{"compound": "Ge3Cl4Br2", "space_group": "P-3m1", "method": "GLLB-SC", "conduction-band effective mass [m_0]": 0.59}
{"compound": "W2CrTe4Se2", "space_group": "P3m1", "system": "ferromagnetic (0001) planes stacked antiferromagnetically", "method": "BEEF-vdW", "net magnetization [Bohr magnetons per atom]": 0.0}
{"compound": "Sc2SbSe", "space_group": "R-3m", "system": "same cell size and shape as Sc2SbTe", "method": "GGA-PBEsol", "Debye temperature derived from elastic moduli [K]": 298.5}
{"compound": "BaLaCuS2Se", "space_group": "Cmcm", "system": "(100) biaxial strain, ε = +1.5%", "method": "GGA-PBEsol", "E_strained − E_unstrained [meV atom⁻¹]": 2.667, "mean in-plane stress σ_∥ (positive = tensile) [GPa]": 1.231}
{"compound": "CsPCl6", "space_group": "F-43m", "method": "MS-B86bl", "conduction-band effective mass [m_0]": 1.45}
{"compound": "Mg2AuAlTe4", "space_group": "I-42m", "method": "vdW-DF-cx", "C13 [GPa]": 37.35, "C33 [GPa]": 52.61, "C44 [GPa]": 16.41, "Poisson's ratio (Voigt–Reuss–Hill average)": 0.372, "v_L (polycrystal) [km/s]": 3.402, "aggregate shear-wave velocity V_S [km/s]": 1.536}
{"compound": "LiAgPb2S3", "space_group": "Cm", "method": "r2SCAN meta-GGA", "aggregate shear-wave velocity V_S [km/s]": 1.533, "Debye temperature derived from elastic moduli [K]": 176.4}
{"compound": "Ba4PtSeI2", "space_group": "P2/m", "method": "GGA-PBEsol", "V/N [Å^3/atom]": 38}
{"compound": "MgPbMn2Te4", "space_group": "R3m", "system": "same cell size and shape as MgHgMn2Te4", "method": "HSE12s", "calculated band gap E_g [eV]": 1.4}
{"compound": "CaPbSeO6", "space_group": "P312", "method": "GGA-PBEsol", "remark": "without LO-TO splitting", "highest-frequency Γ mode without LO–TO splitting [cm⁻¹]": 651}
{"compound": "UCoGa5", "space_group": "P4/mmm", "expt.": "band gap = 0 eV (a metal, no gap)", "method": "HISS", "calculated band gap E_g [eV]": 0.0}
{"compound": "AlB2-type TaB2", "system": "(10-10) biaxial strain, ε = +1.5%", "expt.": "unstrained TaB2 (P6/mmm): volume = 8.98 Å³/atom (diffraction)", "method": "MACE-MPA-0 (machine-learned potential)", "V/N [Å^3/atom]": 9}
{"compound": "TiCoSi", "space_group": "P-62m", "system": "(10-10) biaxial strain, ε = -4.5%", "method": "HSE06 hybrid DFT", "calculated band gap E_g [eV]": 0.0}
{"compound": "Cd3Be2Se4Te", "space_group": "Imm2", "method": "HSE06 hybrid DFT", "a [Å]": 4.066, "b [Å]": 21.19, "c-axis length [Å]": 5.682, "crystal density [g cm⁻³]": 5.419, "average nearest-neighbor distance [Å]": 2.410}
{"compound": "FeHf2Si2", "space_group": "P4/mbm", "method": "OFR2", "remark": "doubtful: it includes the strain energy of another functional's geometry", "E_form [eV/atom]": -0.7}
{"compound": "CuMnO2", "space_group": "P-1", "expt.": "CuMnO2 (C2/m): volume = 11.38 Å³/atom (diffraction)", "method": "GGA-PBEsol", "V/N [Å^3/atom]": 11}
{"compound": "CsTaN2O8", "space_group": "C2/m", "method": "GGA-PBEsol", "V/N [Å^3/atom]": 14}
{"compound": "VTe2", "space_group": "Pa-3", "method": "PBEsol+DMFT", "largest persistent d-electron local moment in the paramagnet [μB]": 3.085, "max. d-shell μ_inst [μB]": 3.272}
{"compound": "VS2H", "space_group": "R3m", "system": "under uniaxial strain of +3% in the [1-100] direction, other dimensions fixed", "method": "G0W0+BSE", "lowest direct exciton binding energy [eV]": 0.144, "RI at 589 nm (incl. excitons)": 3.998}
{"compound": "Mn3ZnC2", "space_group": "P63/mmc", "system": "ferromagnetic (11-20) planes stacked antiferromagnetically", "method": "AM05", "DOS within ~0.4 eV of E_F [states/eV per atom]": 0.860, "largest on-site spin moment [μB]": 1.709}
{"compound": "cubic PuAl3", "method": "r2SCAN meta-GGA", "DOS within ~0.4 eV of E_F [states/eV per atom]": 0.913, "largest on-site spin moment [μB]": 5.199}
{"compound": "Cs2Mg2KTlTe4", "space_group": "Cm", "method": "GGA-PBEsol", "V/N [Å^3/atom]": 41}
{"compound": "C4H12Br4FeAs", "space_group": "F-43m", "method": "r²SCAN+D3(BJ)", "directional harmonic mean hole mass ⟨1/m_h*⟩⁻¹ [m_0]": 1.187, "largest on-site spin moment [μB]": 3.860}
{"compound": "ZrRuSi", "space_group": "P-62m", "expt.": "band gap = 0 eV (Fe2P type, a metal, no gap)", "method": "r2SCAN meta-GGA", "calculated band gap E_g [eV]": 0.0}
{"compound": "Hf4MnFe3", "space_group": "P4/mmm", "system": "at a pressure of 8 GPa", "method": "r²SCAN+SOC", "DOS within ~0.2 eV of E_F [states/eV per atom]": 0.396, "largest on-site spin moment [μB]": 0.550, "maximum absolute local orbital moment [μB]": 0.013}
{"compound": "MnCoNiAu6", "space_group": "Cm", "method": "SevenNet-0 (machine-learned potential)", "Hill-averaged shear modulus G_H [GPa]": 21.94, "VRH-averaged elastic modulus E [GPa]": 62.23, "Poisson's ratio (Voigt–Reuss–Hill average)": 0.418, "v_L (polycrystal) [km/s]": 3.202, "aggregate shear-wave velocity V_S [km/s]": 1.199, "Debye temperature derived from elastic moduli [K]": 159.5}
{"compound": "ordered Ti1.5Zr0.5BiP", "space_group": "P3m1", "system": "same cell size and shape as Hf3ZrBi2P2", "method": "r2SCAN meta-GGA", "average nearest-neighbor distance [Å]": 2.662, "mean distance between the titanium site and the 3 closest atoms [Å]": 2.528}
{"compound": "wurtzite CdSe", "system": "uniaxial strain ε = -2.4% along [1-100]", "method": "Stillinger-Weber (force field)", "E_strained − E_unstrained [meV atom⁻¹]": 4.124, "longitudinal stress in uniaxial tension (+) or compression (−) [GPa]": -1.980}
{"compound": "Sn2H2Cl4", "space_group": "P21/c", "system": "+2% biaxial strain in the (001) plane, other dimensions held", "method": "HSE06 hybrid DFT", "calculated minimum vertical band gap [eV]": 4.405}
{"compound": "CoAsS", "space_group": "P213", "method": "HSEsol", "calculated minimum vertical band gap [eV]": 2.009}
{"compound": "PtCuPS2", "space_group": "Cmc21", "method": "optB88-vdW", "V/N [Å^3/atom]": 17}
{"compound": "γ-Ba4Ta2O9", "space_group": "P63/m", "system": "at a pressure of 12 GPa", "method": "r2SCAN meta-GGA", "volume strain ε_V [%]": -10.60}